Simulation summary

DFT (LDA) run on tetragonal KCsO (P4/nmm) (remark: doubtful: the cell is unstable against strain in DFT) finished: elastic stiffness coefficient c11 = 33.92 GPa, elastic stiffness coefficient c12 = 19.24 GPa, elastic stiffness coefficient c13 = 19.22 GPa, elastic stiffness coefficient c33 = 47.04 GPa, elastic stiffness coefficient c44 = -341.6 GPa
hybrid DFT (HSE06) run on Fr2AuScBr2Cl4 (I4/mmm) finished: theoretical E_gap = 3.48 eV
hybrid DFT (HSE06) run on tetragonal Ba3Mg2Zn (P4/mmm) finished: bulk elastic modulus = 17 GPa
DFT (r2SCAN) run on tetragonal Al4C2SSe (I-4) finished: mh* (harmonic average over directions) = 0.465 m_e, VRH shear modulus G = 71.88 GPa, E_VRH = 178.8 GPa, elastic stiffness coefficient c11 = 181.9 GPa, elastic stiffness coefficient c12 = 79.36 GPa
DFT (r2SCAN) run on tetragonal Ba3Sc2Cu2O5S2 (I4/mmm), uniaxially strained by -2.25% along [001] finished: theoretical E_gap = 1.98 eV [measured: unstrained Ba3Sc2Cu2O5S2 (I4/mmm): band gap = 3.24 eV (powder, diffuse reflectance)]
DFT (r2SCAN) run on cubic SrCaSc4O8 (F-43m) finished: static relative permittivity = 17.6
hybrid DFT (HSE06) run on tetragonal W2IrCo (P4/mmm) finished: lowest Γ-point phonon frequency excluding acoustic modes (imaginary reported as negative) = 116.7 cm-1
DFT (LDA) run on tetragonal BaCu2BP (I4mm), lattice fixed to that of BaIr2BP finished: electronic density of states near the Fermi level (within about 0.2 eV) = 0.441 states/eV per atom